We ran DFT (r2SCAN) on w-BN (P63mc) and found that its calculated band gap E_g is 5.8 eV. In experiments on BN (hexagonal, P63/mmc), the band gap is 5.9 eV.

When MnFePtNi (Pmm2) (-1% biaxial strain parallel to (001)) is calculated with DFT-PBE, the calculated band gap E_g is 0.0 eV.

When BaSrZr2O6 (Amm2) (+2% biaxial strain in the (001) plane, other dimensions held) is calculated with AM05, the calculated band gap E_g is 3.0 eV.

We ran PBE0@PBE on AlB3N4 (C2/m) (+1% biaxial strain parallel to (001)) and found that its calculated band gap E_g is 4.7 eV.

We ran DFT-PBEsol on Ti2TaCo3 (Cm) and found that its calculated band gap E_g is 0.0 eV.

When FeSi-type OsSi (-2% biaxial strain parallel to (111)) is calculated with DFT-PBE, the calculated band gap E_g is 0.5 eV. Experimentally, unstrained OsSi (cubic FeSi type, P213) has a band gap of 0.34 eV (300 K).

When ZrSiO4 (Cmmm) is calculated with r²SCAN+rVV10, the calculated band gap E_g is 2.0 eV. When ZrSiO4 (body-centred tetragonal, I41/amd) is measured, the band gap is 6.5 eV (approximate experimental value).

When GaAlN2 (P3m1) (ε_biax = +1.5% in the (11-20) plane, all other strains zero) is calculated with HSE06@PBE, the calculated band gap E_g is 3.7 eV.

We ran hybrid DFT (HSE06) on La4PdZnO8 (C2/m) and found that its calculated band gap E_g is 2.0 eV.

When AuInO2 (R-3m) (fixed AgInO2 cell) is calculated with DFT-PBEsol, the calculated band gap E_g is 0.0 eV.

We ran GW (G₀W₀@PBE) on TiO2 (Fd-3m) (+1.5% biaxial strain parallel to (001)) and found that its calculated band gap E_g is 5.6 eV. In experiments on unstrained TiO2 (phase not stated), the band gap is 3.05 eV (above 800 K).

We ran PBE0@PBE on ZnSiN2 (P3m1) and found that its calculated band gap E_g is 2.7 eV.

When B1 AlSb is calculated with WC, the calculated band gap E_g is 0.0 eV. Experimentally, AlSb (F-43m) has a band gap of 1.65 eV (300 K).

We ran GW (G₀W₀@PBE) on Sn2Si3C5 (P3m1) and found that its calculated band gap E_g is 1.7 eV.

When cubic K3Bi (Fm-3m) is calculated with GW (G₀W₀@PBE), the calculated band gap E_g is 0.7 eV.

We ran HSE06@PBE on Zr2N2O (I4/mmm) and found that its calculated band gap E_g is 2.9 eV.

We ran DFT (r2SCAN) on Bi3TiAl2O9 (P4/mmm) (at 4 GPa) and found that its calculated band gap E_g is 0.0 eV.

We ran DFT (LDA) on MgSiAs2 (P3m1) and found that its calculated band gap E_g is 0.0 eV. As measured, MgSiAs2 (I-42d) has an optical gap of 1.83 eV (at an unstated temperature).

We ran GW (G₀W₀@PBE) on CaF2 (Fm-3m) and found that its calculated band gap E_g is 10.7 eV. Experiment gives CaF2 (Fm-3m) a band gap of 11.8 eV.

We ran DFT-PBEsol on W3Pt (Pm-3m) (fixed Fe3Pt cell) and found that its calculated band gap E_g is 0.0 eV.

When RbLaAsCl (R3m) is calculated with DFT (LDA), the calculated band gap E_g is 1.6 eV.

When In2Ga3Al3N8 (Pm) (-1.5% biaxial strain in the (001) plane) is calculated with LAK, the calculated band gap E_g is 1.8 eV.

We ran rSCAN on Sc3BPb (Pm-3m) and found that its calculated band gap E_g is 0.0 eV.

When Ca2TiZrO6 (P4/mmm) (at 2 GPa) is calculated with AM05, the calculated band gap E_g is 2.4 eV.

When SnGeSSe (P21/m) (-0.5% biaxial strain in the (001) plane) is calculated with HSE06@PBE, the calculated band gap E_g is 0.9 eV.

When InTeI (P21/c) is calculated with PBE+D3(BJ), the calculated band gap E_g is 0.9 eV.

We ran LDA (VWN) on TbH2 (Fm-3m) (ε_biax = -2.25% in the (111) plane, all other strains zero) (remark: not the ground state) and found that its calculated band gap E_g is 0.0 eV.

When MnPdGe (P-62m) (no spin) is calculated with DFT (r2SCAN), the calculated band gap E_g is 0.0 eV.

We ran PBE+D4 on CdZn4Se5 (I-4m2) and found that its calculated band gap E_g is 0.9 eV. Experiment gives Cd0.2Zn0.8Se (alloy, zincblende, F-43m) a band gap of 2.37 eV (film, 300 K, spectroscopic ellipsometry).

We ran HSE06@PBE on a two-dimensional crystal of GeSe and found that its calculated band gap E_g is 1.3 eV.

When Ga2NSb (P3m1) is calculated with optB88-vdW, the calculated band gap E_g is 0.0 eV.

When spinel ZnCo2S4 is calculated with WC, the calculated band gap E_g is 0.6 eV.